Calculated properties

ordered W₀.₇₅Mo₀.₂₅O₃ in I4mm, #107, uniaxially strained by -2.4% along [110]; GGA-PBEsol; computed band gap 0.32 eV
MnNi₃ in Pm3̄m, #221, (110) in-plane biaxial strain of +0.8%; DFT-LDA; cell volume per atom 10.4 Å3/atom [measured: unstrained MnNi3 (Pm-3m): volume 11.60 Å³/atom (diffraction)]